RuCu$_{11}$ (space group C2/m); PET-OMat-S (machine-learned potential); Hill-averaged shear modulus G$_{H}$ 52.36 GPa; VRH-averaged elastic modulus E 140.8 GPa; VRH Poisson's ratio 0.345; longitudinal sound speed in the polycrystalline material 4.904 km/s; S-wave velocity of the polycrystalline material 2.387 km/s; Θ$_{D}$ (elastic) 348.3 K
hexagonal ZrO (space group P-62m), +0.5% biaxial strain in the (0001) plane; BLYP; volume 13.7 Å^3/atom [observed: unstrained ZrO (Fm-3m): volume = 12.33 Å³/atom (diffraction)]
CoCuBi3 (space group P63mc); LAK; D(E) averaged from about 0.2 eV below to about 0.2 eV above E$_{F}$ 0.727 states/eV per atom
RbPbCl$_{3}$ (space group R$\bar{3}$c); r2SCAN+SOC; orientationally averaged effective hole mass (harmonic average) 0.297 mₑ
C$_{10}$HgMn$_{2}$O$_{10}$ (space group P$\bar{1}$), +4.5% (010) biaxial strain, out-of-plane dimension fixed; SCAN+rVV10; theoretical minimum direct band gap 3.102 eV
Mn$_{2}$FeCo$_{4}$Ni$_{5}$ (space group Pmm2), -1.5% equibiaxial strain in (001); PBEsol+DMFT; long-time d-shell moment in the paramagnet (maximum over sites) 3.057 μ_B; largest unscreened (instantaneous) d-shell local moment 3.345 μ_B
CBr$_{3}$F$_{3}$Ge (space group C2/m), pressure: 2 GPa; rVV10; orientationally averaged effective hole mass (harmonic average) 1.617 mₑ
In$_{8}$Al$_{2}$P$_{8}$BiSb (space group Pm); r²SCAN; enthalpy of formation -0.32 eV/atom